Computed values

1. Ni<sub>2</sub>Zn<sub>3</sub>Sn<sub>2</sub> in P6<sub>3</sub>/mmc, no. 194, neutral zinc monovacancy (V<sub>Zn</sub>) (9-fold site), 42-atom simulation cell: LDA density of states within about 0.4 eV of the Fermi energy 0.341 states/eV per atom
2. Ru<sub>4</sub>FeIr<sub>4</sub>(101) surface in I4/mmm, no. 139, film thickness 10.2 Å: r2SCAN density of states within about 0.2 eV of the Fermi energy 1.117 states/eV per atom, spin polarisation of the electronic states near the Fermi level 0.26 %, maximum local spin moment 3.198 μB
3. KCNS, (010) film, ~13 Å thick: optB88-vdW computed E<sub>gap</sub> 4.10 eV
4. Cs<sub>2</sub>SnHg<sub>2</sub>Te<sub>4</sub>(100) surface in C2/m, no. 12, film thickness 8.1 Å: HSE06 E<sub>vac</sub> − E<sub>VBM</sub> 4.80 eV
5. Sr2Pd4AuGa3 in P-4m2: WC density of states within about 0.4 eV of the Fermi energy 0.453 states/eV per atom
6. NaF<sub>3</sub> in R-3m, no. 166: DSH computed widest gap in the density of states around E<sub>F</sub> 6.958 eV, computed energy gap between occupied and unoccupied states 6.958 eV
7. TaAuZn<sub>2</sub> in Cmmm, no. 65: BEEF-vdW mean atomic volume 16.5 Å³/atom
8. Sc<sub>3</sub>In<sub>2</sub>AlN<sub>6</sub> in P-3m1, no. 164, phosphorus dopant on a nitrogen site (P<sub>N</sub>) (site 3 of 3), 1 out of 18: MACE-MPA-0+D3(BJ) (machine-learned potential) ΔE<sub>sub</sub> 2.22 eV
9. Sc<sub>2</sub>Rh<sub>6</sub>B(111) surface in Fm-3m, no. 225, film thickness 4.6 Å: r2SCAN work function Φ 4.64 eV
10. Ti<sub>5</sub>TaN<sub>6</sub>(010) surface in C2/m, no. 12, film thickness 4.5 Å: vdW-DF-cx (remark: doubtful: it includes the strain energy of another functional's geometry) surface energy γ 3.25 J/m2
11. Sr<sub>2</sub>SbBr(11-20) surface in R-3m, no. 166, film thickness 9.5 Å: HSE06 computed E<sub>gap</sub> 1.46 eV
12. CsRbNa2Se2 in P4mm, Sr substituting for Na, 1 in 8: HSE06 computed widest gap in the density of states around E<sub>F</sub> 2.647 eV, computed energy gap between occupied and unoccupied states 0.000 eV
13. Au<sub>2</sub>Ag<sub>3</sub>Zn<sub>6</sub>(001) surface in C2/m, no. 12, film thickness 10.0 Å: r2SCAN work function Φ 4.52 eV
14. La<sub>2</sub>Ni<sub>3</sub>ZnSi<sub>4</sub> in C222, no. 21, cobalt dopant on a nickel site (Co<sub>Ni</sub>) (5-fold site), 1 out of 9: MACE-MPA-0 (machine-learned potential) ΔE<sub>sub</sub> 0.29 eV
15. VMoSi<sub>4</sub> in Cmme, no. 67: BEEF-vdW formation energy per atom -0.44 eV atom⁻¹
16. Mg<sub>2</sub>Zn<sub>3</sub>Te<sub>5</sub>(100) surface in I-4m2, no. 119, film thickness 6.6 Å: HSE12 EA 3.28 eV
17. GdPdBi, (110) film, around 12 angstroms thick, outermost gadolinium swapped out for lanthanum: HSE06 work function Φ 3.10 eV
18. MoW<sub>3</sub>Co<sub>2</sub>Ni<sub>8</sub>Cu<sub>2</sub> in I4/mmm, no. 139: PBEsol mean atomic volume 11.7 Å³/atom
19. HgMgTe<sub>2</sub> in R3m, no. 160, neutral antisite tellurium on the mercury sublattice (Te<sub>Hg</sub>), 28-atom simulation cell: LAK computed widest gap in the density of states around E<sub>F</sub> 1.074 eV, computed energy gap between occupied and unoccupied states 1.074 eV
20. Y<sub>6</sub>SiTe<sub>3</sub>S<sub>2</sub>(010) surface in C2/m, no. 12, film thickness 12.2 Å: rev-vdW-DF2 density of states within about 0.2 eV of the Fermi energy 0.554 states/eV per atom
21. HfPdAgAl in F-43m, no. 216, lead dopant on an aluminum site (Pb<sub>Al</sub>), 1 out of 8: r2SCAN density of states within about 0.4 eV of the Fermi energy 0.345 states/eV per atom
22. Y<sub>2</sub>Pd<sub>2</sub>In(100) surface in P4/mbm, no. 127, film thickness 7.7 Å: HISS work function Φ 3.08 eV
23. ScZr<sub>9</sub>In<sub>2</sub> in P4/mmm, no. 123, neutral zirconium monovacancy (V<sub>Zr</sub>) (site 3 of 4), 24-atom supercell, elemental reference states: PBEsol defect formation energy 1.91 eV
24. InGa4N5 in Imm2, P substituting for N (next to 2 Ga and 2 In), 1 in 15: DD-RSH-CAM computed widest gap in the density of states around E<sub>F</sub> 1.786 eV, computed energy gap between occupied and unoccupied states 1.786 eV; vs experimental value: InGa4N5 (alloy, P63mc): band gap 2.58 eV (film, 51 nm, band-edge photoluminescence peak)